[HSE06+D3] orthorhombic Ca2TeI2 (space group Immm): volume = 36 Å³/atom
[DFT (r2SCAN)] rhombohedral Mg2B2O (space group R-3m): computed band gap = 0.0 eV
[r²SCAN, from the Fermi surface] tetragonal Au5ZnSi (space group P4/mmm): mean plasma frequency = 7.35 eV
[r²SCAN+rVV10] tetragonal Ga8Bi3Sb5 (space group P-4): net moment = 0.0 μB/atom
[r²SCAN+U with the gap of HSE06, with independent particles] monoclinic Ni4TaNb3Sb4O24 (space group P2), gap: HSE06, wavelength: 193, period: 100, width: 30, height: 150: film's refractive index n at 193 nm = 2.20, film's extinction coefficient k at 193 nm = 1.15
[hybrid DFT (HSE06)] rutile-type silica: lattice thermal conductivity along a at 300 K by the Boltzmann equation in HSE06 = 67.80 W/(m K), lattice thermal conductivity along b at 300 K by the Boltzmann equation in HSE06 = 67.80 W/(m K), lattice thermal conductivity along c at 300 K by the Boltzmann equation in HSE06 = 125.69 W/(m K), free path beyond which half of the heat is carried at 300 K by the Boltzmann equation in HSE06 = 50.8 nm, mean lattice thermal conductivity with one isotope of each element at 300 K by the Boltzmann equation in HSE06 = 89.03 W/(m K), share of the heat-carrying phonons' scattering that is by four-phonon collisions at 300 K by the Boltzmann equation in HSE06 = 2.1 %; vs observed: thermal conductivity = 80 W/(m K) (single crystal, 295 K, time-domain thermoreflectance)
[r²SCAN+rVV10] orthorhombic In4GaN5 (space group Cmc2_1): bulk modulus = 153 GPa
[a learned potential, Reuss's bound at 300 K, on a structure that the potential relaxed and DFT didn't] monoclinic Sc2ZrS5 (space group C2/m): Reuss bulk modulus at 300 K by a learned potential = 49.8 GPa
[DFT (r2SCAN)] rhombohedral CdGa4As4S(11-20) (space group R3m): surface energy = 0.7 J/m2
[DFT (r2SCAN)] monoclinic Tl2ZrSe3 (space group P2_1/m): computed least direct gap = 0.74 eV
[hybrid DFT (HSE06)] rhombohedral NaAg3In4S8 (space group R-3m): computed least direct gap = 0.86 eV, density = 5.48 g/cm³, energy above competing phases = 75 meV/atom
[DFT (r2SCAN)] orthorhombic SrScO(BO3) (space group Pnma): shear modulus = 46 GPa, Young's modulus = 123 GPa
[r²SCAN+rVV10] Sn2TeSe (space group P21/c): volume = 30 Å³/atom
[DFT (r2SCAN)] orthorhombic Ni3Pt13 (space group Amm2): volume = 15 Å³/atom
[hybrid DFT (HSE06)] trigonal Lu2O2Te (space group P-3m1): computed band gap = 1.1 eV
[r²SCAN+rVV10] CsMgI3 (space group P63/mmc): density = 4.46 g/cm³, energy above competing phases = -17 meV/atom, cohesive energy = 2.87 eV/atom
[AMSET without the carriers' screening of phonons (r²SCAN's bands fitted to HSE06's, with spin-orbit coupling)] tetragonal Ba4PtP2 (space group I-42d), temperature: 600, bands: hse06, carriers: electrons, doping: 19: mobility of electrons at 600 K by AMSET = 18 cm²/(V s), mobility of electrons at 600 K by AMSET along the second-best axis = 5 cm²/(V s), share of polar phonons in the pure crystal's scattering of electrons at 600 K = 96 %, rate at which polar phonons scatter electrons in the pure crystal at 600 K = 199.1 per ps, mobility with 10¹⁹ electrons per cm³ at 600 K by AMSET = 17 cm²/(V s), conductivity with 10¹⁹ electrons per cm³ at 600 K by AMSET = 28 S/cm
[Boltzmann equation in PET-MAD, on a structure that the potential relaxed and DFT didn't] cubic SrLaAlGeO6 (space group F-43m), temperature: 300: share of the lattice thermal conductivity that is tunnelling between modes at 300 K by the Boltzmann equation in a learned potential = 8.00 %, share of the heat-carrying phonons' scattering that is by four-phonon collisions at 300 K by the Boltzmann equation in a learned potential = 14.0 %, free path beyond which half of the heat is carried at 300 K by the Boltzmann equation in a learned potential = 5.7 nm, lattice thermal conductivity along a at 300 K by the Boltzmann equation in a learned potential = 7.44 W/(m K), lattice thermal conductivity along b at 300 K by the Boltzmann equation in a learned potential = 7.44 W/(m K), lattice thermal conductivity along c at 300 K by the Boltzmann equation in a learned potential = 7.44 W/(m K)
[DFT (r2SCAN)] MnTiN2 (space group P2/c): shear modulus = 98 GPa, Young's modulus = 252 GPa
[DFT (r2SCAN)] Hf2Ti3GeO12 (space group Pc): density = 6.84 g/cm³, energy above competing phases = 21 meV/atom, cohesive energy = 6.82 eV/atom
[hybrid DFT (HSE06)] cubic GaAl3P4 (space group P-43m): volume = 20 Å³/atom
[Boltzmann equation in r²SCAN] orthorhombic RbSnBi (space group C222_1), temperature: 300: mean lattice thermal conductivity in r2SCAN at 300 K = 0.27 W/(m K), lattice thermal conductivity in its worst direction at 300 K by the Boltzmann equation in r2SCAN = 0.26 W/(m K), ratio of the best direction's lattice thermal conductivity to the worst's at 300 K by the Boltzmann equation in r2SCAN = 1.08, mean width of the phonons, as a share of their frequency, at 300 K by the Boltzmann equation in r2SCAN = 4.48 %, share of the lattice thermal conductivity that is tunnelling between modes at 300 K by the Boltzmann equation in r2SCAN = 14.08 %
[DFT (r2SCAN)] orthorhombic YTaNb2O6 (space group Cmcm): bulk modulus = 174 GPa
[Meep, on r²SCAN] rhombohedral Ta3O (space group R-3c): wire-grid extinction ratio at 248 nm = 30.7 dB, wire-grid transmittance at 248 nm = 48 %